Calculated properties

PBEsol predicts that ZnV2O6 (C2) (-1% uniaxial strain along [100]) has a volume of 13.0 Å³/atom. In the lab, unstrained ZnV2O6 (C2) shows a volume of 11.07 Å³/atom (diffraction).

HSE06 gives sodium gallium chloride (Na$_4$GaCl$_5$) (#12) a formation energy of -1.66 eV/atom.

HSE12 gives GeLi$_2$MgTe$_4$ (#82) a calculated band gap of 2.23 eV.

rVV10 predicts that CH$_3$Br (#14) has a formation energy of -0.27 eV/atom.